DFT results

| Crystal | Symmetry | Case | lab value | Method | Remark | Result |
|---|---|---|---|---|---|---|
| orthorhombic SrPbZr2O6 | Pmm2 | P = 7.5 GPa | - | DFT-PBE | - | volume 14 Å³/atom |
| orthorhombic Hf3ZrN2 | Amm2 | - | - | PET-MAD-S 1.6 (machine-learned potential) | - | lowest optical phonon at the zone centre (negative if imaginary) 35.88 cm⁻¹ |
| WSeTe | - | sheet | - | DFT (LDA) | doubtful: it includes the strain energy of another functional's geometry | energy of formation -0.3 eV/atom |
| tetragonal InAlBi2 | P-4m2 | +0.8% (001) biaxial strain | - | DFT (LDA) | - | volume 34 Å³/atom |
| rhombohedral Mg4Sn2SiGeO12 | R3 | - | - | MACE-MPA-0 (machine-learned potential) | - | energy of formation -2.3 eV/atom |
| cubic KYSn2O6 | Fm-3m | - | - | AM05 | doubtful: it includes the strain energy of another functional's geometry | energy of formation -1.9 eV/atom |
| tetragonal BaLuMn2O5 | P4/nmm | - | - | DFT-r2SCAN | - | net moment 0.0 μB/atom |
| tetragonal SiO2 | I41/amd | - | SiO2 (P3221): volume = 12.56 Å³/atom (diffraction) | DFT-PBE | - | volume 9 Å³/atom |
| rhombohedral ZnPtAs2 | R3m | - | - | DFT-PBEsol | - | density of states within about 0.2 eV of the Fermi level 0.497 states/eV per atom; mean Fermi velocity 6.040 10⁵ m/s |
| monoclinic W3Ge2Si4 | Cm | P = 4 GPa | - | DFT-r2SCAN | - | volume 14 Å³/atom |
| monoclinic InAl3O6 | Cm | +0.5% (001) biaxial strain | - | DFT-PBE | doubtful | hole mass (harmonic mean over directions) 3.240 m_e |
| cubic Sb | Pm-3m | - | - | DFT-PBEsol | doubtful | density of states within about 0.4 eV of the Fermi level 0.554 states/eV per atom |
| Ga2AlAs3 | P3m1 | +1% uniaxial strain along [11-20] | - | DFT-PBEsol | - | lowest optical phonon at the zone centre (negative if imaginary) 53.47 cm⁻¹ |
| MgCd2Se3 | P3m1 | - | - | DFT-PBE | - | lowest optical phonon at the zone centre (negative if imaginary) 32.40 cm⁻¹ |
| NiAs-type PtBi | - | - | - | PET-MAD-S 1.6 (machine-learned potential) | - | energy of formation -0.3 eV/atom |
| rhombohedral TiSi4C5 | R3m | +2% (0001) biaxial strain | - | PET-MAD-S 1.6+D3(BJ) (machine-learned potential) | - | energy relative to the unstrained cell 13.43 meV/atom; mean in-plane stress, positive in tension 9.716 GPa |